First-principles data

formula; space group; method; cell volume per atom [Å³/atom]; experiment
Ga3AlO6; Pna21; r2SCAN+rVV10; 10; -
LiScTiO4; P4_122, tetragonal; r²SCAN; 11; -
Pt2GaSe6; C2/m, monoclinic; r2SCAN+D4; 21; -
Pb17PdTi6O36; Cm, monoclinic; r2SCAN+rVV10; 15; -
PdIn2; Pm-3m; r²SCAN; 21; -
Gd2GaHf3N3; Cmcm; r²SCAN; 16; -
BiNb7B8O32; I-42m, tetragonal; r2SCANh; 9; -
Na2BiCu4O8; Ibam; r²SCAN; 12; -
BiNb5O15; P-1, triclinic; r²SCAN; 14; -
YHf5S8; Cm; revTPSS; 20; -
MgAl2SiN4; Pmn21; r2SCAN+rVV10; 10; -
K2NiF4-type Ca2SiO4; I4/mmm, tetragonal; PBE0; 11; Ca2SiO4 (P21/c): volume = 12.38 Å³/atom (diffraction)